TiSSe, 2D form, same cell size and shape as ZrSSe by DFT (PBEsol) (remark: without LO-TO splitting) → highest phonon wavenumber at q = 0 (without LO–TO splitting) 300 cm⁻¹
GeSb2Te4, sheet by DFT (PBEsol) → unit-cell parameter a 4.192 Å, avg. NN distance rNN 2.949 Å, distance between the outermost atomic planes 10.92 Å
CsCl-type AgCd by PET-OMat-S (machine-learned potential) → B0 71 GPa
orthorhombic NiGe by DFT (r2SCAN) → enthalpy of formation -0.26 eV per atom
ZnSiN2 (#156), pressure: 1.5 GPa by PET-OMAD-S (machine-learned potential) (remark: without LO-TO splitting) → highest phonon wavenumber at q = 0 (without LO–TO splitting) 1006 cm⁻¹
Pb2NbZrO6 (P4/mmm) by DFT (PBE) → volume per atom 14.2 Å³/atom
ordered Cd0.75Hg0.25Te (#215), -1% (001) biaxial strain by Stillinger-Weber (force field) → E_strain 1.275 meV/atom, mean in-plane stress (negative in compression) -0.608 GPa
tridymite-type AlPO4 (#186) by HSE06@PBE → calculated band gap Eg 7.10 eV [experiment: AlPO4 (phase not stated): optical gap 8.1 eV]
Ni3Cu3Sn2 (Pmm2) by DFT (r2SCAN) → enthalpy of formation -0.04 eV per atom
MgZnPI (#156), +1.6% (0001) biaxial strain by DFT (PBEsol) (remark: without LO-TO splitting) → highest phonon wavenumber at q = 0 (without LO–TO splitting) 366 cm⁻¹
high quartz (SiO2), ε_biax = +3% in the (10-10) plane, all other strains zero by DFT (PBEsol) → lowest optical phonon frequency at Γ (imaginary shown as negative) 98.02 cm⁻¹
TiV2NbSi8 (Pmm2), +2% biaxial strain in the (001) plane, other dimensions held by DFT (r2SCAN) (remark: doubtful) → E_strain 13.78 meV/atom
Y2CrCoO6 (#187) by DFT (PBE) → electronic density of states near the Fermi level (within about 0.2 eV) 0.621 states/eV per atom, spin polarization P close to the Fermi level -4.64 %, maximum site-projected spin moment 2.708 μB
BaPd2P2 (#123) by DFT (PBEsol) → enthalpy of formation -0.86 eV per atom
CdZnTi2O6 (#146), -0.5% (0001) biaxial strain by PW91 → calculated direct band gap 3.145 eV
Ti4NbN5 (#87), -1.5% (001) biaxial strain by DFT (r2SCAN) → strain along the (001) plane normal 0.668 %
In2BAl3N6 (#8) by SevenNet-0 (machine-learned potential) → volume per atom 11.5 Å³/atom
wurtzite GaAs, +1.2% (0001) biaxial strain by Tersoff (force field) (remark: without LO-TO splitting) → highest phonon wavenumber at q = 0 (without LO–TO splitting) 344 cm⁻¹ [experiment: GaAs (P63mc): highest zone-centre phonon 267 cm⁻¹ (nanostructure, Raman scattering at room temperature)]
SnHfSi2O8 (#44), +0.8% (001) biaxial strain by GLLB-SC → calculated band gap Eg 5.56 eV
rutile (TiO2), uniaxial strain ε = +2% along [001] by MACE-MPA-0 (machine-learned potential) → lowest optical phonon frequency at Γ (imaginary shown as negative) -159.2 cm⁻¹
Ba5SnO6, 2D form by HSE06@PBE (remark: doubtful) → conduction band minimum below the vacuum level 0.91 eV
La2Mn2O3Se2 (#139), uniaxial strain ε = -3% along [100] by DFT (r2SCAN) → maximum site-projected spin moment 3.928 μB, E_strain 7.185 meV/atom, uniaxial stress (+ tensile, − compressive) -4.335 GPa [experiment: unstrained La2Mn2O3Se2 (tetragonal layered, I4/mmm): ordered moment 4.5 μB (for Mn, neutron powder diffraction)]
Sr2PbSnO6 (C2/m), +1.5% biaxial strain in the (001) plane by rev-vdW-DF2 → calculated band gap Eg 0.77 eV
MnFeCo2Ni4 (#25) by DFT (PBE) → magnetic moment 1.42 μB per atom
La5YO9 (P3m1), +0.75% biaxial strain in the (11-20) plane by DFT (PBE) → volume per atom 16.3 Å³/atom
Mg2Mn2N (#123) by AM05 → magnetic moment 0.00 μB per atom
paraelectric LiTaO3, uniaxial strain ε = +1% along [0001] by HSE06@PBE (remark: doubtful: the step to a band edge, which was taken from another method's bands, may not hold here) → calculated direct band gap 5.229 eV [experiment: unstrained LiTaO3 (R3c): smallest direct gap 4.9 eV (298 K)]
Mo3Al (#71), +4.5% shear, axes [010] and [001] by EAM (force field) → E_strain 7.693 meV/atom, shearing stress (τ) 3.345 GPa
Al3AsSb2 (#156) by r²SCAN+D3(BJ)-ATM → average electron effective mass 0.21 m_e
Fe2O3 (#167), +2% (0001) biaxial strain by rigid-ion Morse (force field) → volume per atom 9.7 Å³/atom [experiment: unstrained Fe2O3 (C2/c): volume 10.07 Å³/atom (293 K, diffraction)]
Ta3NiSi4 (#6) by DFT (PBEsol) → enthalpy of formation -0.40 eV per atom
SrZrO3 (#99), pressure: 6 GPa by DFT (PBE) → volume change -3.930 %